Simulation summary

crystal	space group	system	functional	V/N [Å^3/atom]	lab value
Bi₃GaBr₃	Pm3̄m	-	DFT-PBE	33.2	-
OsFeNi₆	C2/m	(001) biaxial strain, ε = -1.5%	MACE-MPA-0 (machine-learned potential)	11.4	-
LiBaGaP2	I-4m2	-1% uniaxial strain along [001]	PBE+D3	21.0	-
Sn2Ge6Se5Te3	Pm	-	rVV10	27.8	-
Al₅Co₃	Im3̄m	-	DFT-PBEsol	12.2	-
Sn6S5Se	P2/m	-	DFT-PBEsol	24.0	-
TiSSe	P3m1	-	DFT (LDA)	19.0	-
hexagonal VSi₂	-	-	revTPSS	12.4	volume = 12.82 Å³/atom (diffraction)
Al₄PAs₃	Pmm2	-	PET-MAD-S 1.6 (machine-learned potential)	22.3	-
Pb₃Hg₃Zn₂Se₈	Cmm2	-	DFT-PBE	32.2	-
In	Im3̄m	-	MACE-MPA-0 (machine-learned potential)	27.5	In (I4/mmm): volume = 26.14 Å³/atom (diffraction)
MgAl₂S₂Se₂	I4₁md	-	PET-OMAD-S (machine-learned potential)	20.3	-